Computed values

compound & symmetry & system & method & result & observed \\
\hline
hexagonal Sc11TiCo7B16 & P6/mmm & - & r²SCAN & formation enthalpy -0.6 eV atom⁻¹ & - \\
monoclinic CuCoO2 & C2/m & - & r²SCAN+U & volume per atom 10 Å³ per atom & CuCoO2 (R-3m): volume = 10.05 Å³/atom (diffraction) \\
monoclinic V3As2O9 & P2_1 & - & r²SCAN+U & maximum on-site magnetic moment 0.73 Bohr magnetons; μ0M 0.20 T; FM stabilisation energy against the most favourable competing order 1 meV per magnetic atom & - \\
monoclinic GeSbBr8 & C2 & non-spin-polarized & r²SCAN+rVV10 & computed band gap 0.2 eV & - \\